PbSe2 (lead selenide) (space group Pa-3), -1.2% equibiaxial strain in (111); hybrid DFT (HSE06); lowest optical phonon frequency at Γ (imaginary shown as negative) 14.21 cm-1
YZrP2 (space group R-3m); PET-OMAD-S (machine-learned potential); lowest optical phonon frequency at Γ (imaginary shown as negative) 149.6 cm-1
rhombohedral WS2, +3% equibiaxial strain in (0001); rev-vdW-DF2; lowest optical phonon frequency at Γ (imaginary shown as negative) 281.8 cm-1; lattice thermal conductivity at room temperature, averaged over x, y and z 91.30 W/(m K); lattice thermal conductivity perpendicular to the c axis at room temperature 135.1 W/(m K); lattice thermal conductivity in the c direction at room temperature 3.630 W/(m K); isotropic average of the lattice thermal conductivity tensor at room temperature in the absence of isotopic disorder 119.6 W/(m K) [experiment: unstrained WS2 (P63/mmc): thermal conductivity = 53 W/(m K) (bilayer), thermal conductivity = 124 W/(m K) (in the basal plane, 295 K), thermal conductivity = 2.9 W/(m K) (along c, 295 K, frequency-domain thermoreflectance)]
D03 Cu3Al, under biaxial strain of +2% in the (111) plane, other dimensions fixed; EAM (force field); lowest optical phonon frequency at Γ (imaginary shown as negative) 141.0 cm-1